First-principles data

Experiment gives TaSe2 (P63/mmc) a volume of 21.75 Å³/atom (diffraction). At the rVV10 level, TaSe2 (P-6m2) shows a volume of 23 Å³ per atom.